Simulation summary

Sn8AuCuNi2 [P4/mmm] (superlattice, 1/1 stacking) was studied in MACE-MPA-0 (machine-learned potential), where its atomic volume equals 22.9 Å3/atom.
Within SG4, AuAgCa4N2 [C2/m] (superlattice, 2/2 stacking) is found to have an atomic volume of 19.5 Å3/atom.
Ca2Ni3CuSiGe [P3m1] (1 + 1 superlattice) was studied in HSE06, where its atomic volume equals 17.4 Å3/atom.
Within r2SCAN, BiLaLiNaSe4 [Pm] (superlattice, 2/2 stacking) is found to have an atomic volume of 26.4 Å3/atom.
Within vdW-DF2, MgZnC3 [P2/m] (1 + 1 superlattice) is found to have an atomic volume of 13.0 Å3/atom.
SnSiO4 [Cmmm] was studied in MACE-MPA-0 (machine-learned potential), where its atomic volume equals 10.2 Å3/atom.
Within PBEsol, Hg3Cd3S4Se2 [P1] (superlattice, 1/1 stacking) (remark: doubtful: two programs disagree under PBEsol) is found to have an atomic volume of 26.3 Å3/atom.
Within PET-OMat-S (machine-learned potential), GaRhCoMo [P4/mmm] (superlattice, 2/2 stacking) is found to have an atomic volume of 13.6 Å3/atom.
chalcopyrite ZnSiAs2 [I-42d] was studied in PBEsol, where its atomic volume equals 21.4 Å3/atom.
RuIrNi4Al2C [P4mm] (1 + 1 superlattice) was studied in r2SCAN, where its atomic volume equals 11.6 Å3/atom.
TaCo [Pm-3m] was studied in PBEsol (remark: not the ground state), where its atomic volume equals 14.0 Å3/atom.
TiZrHfN [Cm] (superlattice, 2/2 stacking) was studied in PBEsol, where its atomic volume equals 16.0 Å3/atom.
Within r2SCAN, Rh2Ca2SiGeN2 [P4mm] (superlattice, 1/1 stacking) is found to have an atomic volume of 16.1 Å3/atom.
RuPS [P21/c] was studied in r2SCAN, where its atomic volume equals 15.0 Å3/atom.
Within r2SCAN, Ag4SbBi [F-43m] is found to have an atomic volume of 21.2 Å3/atom.
GaAu3Se4 [I-42m] was studied in r2SCAN+D4, where its atomic volume equals 24.6 Å3/atom.
SnO2 [P42/nmc] was studied in HSE06, where its atomic volume equals 11.4 Å3/atom. In the lab, SnO2 (P42/mnm) shows a volume of 11.91 Å³/atom (diffraction).
Ga2ZnCuZr2Hf2 [R3m] (superlattice, 4/4 stacking) was studied in PBEsol, where its atomic volume equals 17.5 Å3/atom.
Within PBEsol, PtTmSb [F-43m] is found to have an atomic volume of 23.1 Å3/atom.
Within PBEsol, La2ZrTiGe2 [P-4m2] is found to have an atomic volume of 23.4 Å3/atom.
Within HSE06, GaAlAg2O4 [R-3m] (superlattice, 1/1 stacking) is found to have an atomic volume of 11.5 Å3/atom.
Ni2MnNb [I4/mmm] was studied in PBEsol, where its atomic volume equals 12.2 Å3/atom.
Within SOGGA, NiCu [P-3m1] (superlattice, 2/2 stacking) is found to have an atomic volume of 10.7 Å3/atom.
cubic CaGeO3 perovskite [Pm-3m] was studied in rigid-ion Morse (force field), where its atomic volume equals 10.5 Å3/atom. When CaGeO3 (Pnma) is measured, the volume is 10.32 Å³/atom (diffraction).